Calculated properties

orthorhombic FeCuSb2Te2 (Pmc21) was studied in HSE06 hybrid DFT (remark: not the ground state), where its cell volume per atom equals 29.4 Å^3/atom.

Within MACE-MPA-0 (machine-learned potential), Zr3ScIr6In4 (Pm) is found to have a cell volume per atom of 19.0 Å^3/atom.

TaO (Pm-3m) was studied in SevenNet-l3i5 (machine-learned potential), where its cell volume per atom equals 12.6 Å^3/atom. In the lab, TaO (Fm-3m) shows a volume of 10.81 Å³/atom (diffraction).

orthorhombic Nb3TaCo4Si4 (Pmm2) was studied in HSE06 hybrid DFT (remark: doubtful), where its cell volume per atom equals 14.2 Å^3/atom.

Within r2SCAN meta-GGA, anatase (TiO2) is found to have a cell volume per atom of 11.5 Å^3/atom. Experimentally, it has a volume of 11.17 Å³/atom (diffraction).

Within PET-MAD-S 1.6 (machine-learned potential), NbPtAg3Pd (Pm) is found to have a cell volume per atom of 16.6 Å^3/atom.

Within SevenNet-0 (machine-learned potential), tetragonal Sr2InAuN2 (P4mm) is found to have a cell volume per atom of 19.9 Å^3/atom.

rhombohedral VB3 (R-3m) was studied in PET-MAD-S 1.6 (machine-learned potential), where its cell volume per atom equals 7.8 Å^3/atom.

Within MACE-MPA-0 (machine-learned potential), orthorhombic Hf4Zr2CoBi2 (Amm2) is found to have a cell volume per atom of 21.7 Å^3/atom.

Within MACE-MPA-0 (machine-learned potential), orthorhombic Ti2CrCN2 (Immm) is found to have a cell volume per atom of 9.2 Å^3/atom.

orthorhombic Sr2CaSe3 (Cmcm) was studied in r2SCAN meta-GGA, where its cell volume per atom equals 29.6 Å^3/atom.

Ca4GeTe5 (I4/mmm) was studied in r2SCAN meta-GGA, where its cell volume per atom equals 31.5 Å^3/atom.

Within r2SCAN meta-GGA, orthorhombic Mg3Y2Cu2 (Cmmm) is found to have a cell volume per atom of 22.3 Å^3/atom.

Sc2Ni3SnGe (Pm) was studied in r2SCAN meta-GGA, where its cell volume per atom equals 15.8 Å^3/atom.

Sr2Ca6Si3Ge (Pm) was studied in HSE06 hybrid DFT, where its cell volume per atom equals 29.3 Å^3/atom.

orthorhombic Sr8Cd2In2SnSi3 (Fmm2) was studied in PET-OMAD-S (machine-learned potential), where its cell volume per atom equals 31.5 Å^3/atom.

orthorhombic LaLuCr2CSi2 (Cmcm) was studied in HSE06 hybrid DFT, where its cell volume per atom equals 16.8 Å^3/atom.

monoclinic Hg3Se2Te (Cc) was studied in Stillinger-Weber (force field), where its cell volume per atom equals 29.9 Å^3/atom.

Within rev-vdW-DF2, monoclinic ScGeSbTe4 (Cm) is found to have a cell volume per atom of 29.8 Å^3/atom.

Within HSE06 hybrid DFT, monoclinic HfTiS4 (P21) is found to have a cell volume per atom of 18.7 Å^3/atom.

orthorhombic RbLi2Br3 (Immm) was studied in vdW-DF-cx, where its cell volume per atom equals 27.9 Å^3/atom.

Within PET-OMat-S (machine-learned potential), rhombohedral Pt3Ag (R-3m) is found to have a cell volume per atom of 16.0 Å^3/atom. Experiment gives Pt3Ag (Pm-3m) a volume of 14.83 Å³/atom (diffraction).

TiFeCoSn (F-43m) was studied in MACE-MPA-0 (machine-learned potential), where its cell volume per atom equals 13.8 Å^3/atom.

Within DFT (PBEsol), tetragonal BaMgGa3 (I-4m2) is found to have a cell volume per atom of 23.0 Å^3/atom.

Within r2SCAN meta-GGA, monoclinic Ta2Nb2N5 (Cm) is found to have a cell volume per atom of 11.3 Å^3/atom.

tetragonal Zr6MoRh (I4/mmm) was studied in r2SCAN meta-GGA, where its cell volume per atom equals 20.5 Å^3/atom.

tetragonal Ti3Ru2Cu (P4/mmm) was studied in DFT (PBEsol), where its cell volume per atom equals 14.1 Å^3/atom.

Within r²SCAN+SOC, tetragonal Sr3Mg2 (P4/mmm) is found to have a cell volume per atom of 41.0 Å^3/atom.

Within r²SCAN+rVV10, cubic CsLiSeO4 (F-43m) is found to have a cell volume per atom of 18.9 Å^3/atom.

Within r2SCAN meta-GGA, monoclinic Ga3BP2Sb2 (Cm) is found to have a cell volume per atom of 21.8 Å^3/atom.

Within EAM (force field), Fe2Co2Ni (I4mm) is found to have a cell volume per atom of 11.3 Å^3/atom.

Within Stillinger-Weber (force field), monoclinic Cd4ZnS4Te (C2) is found to have a cell volume per atom of 25.3 Å^3/atom.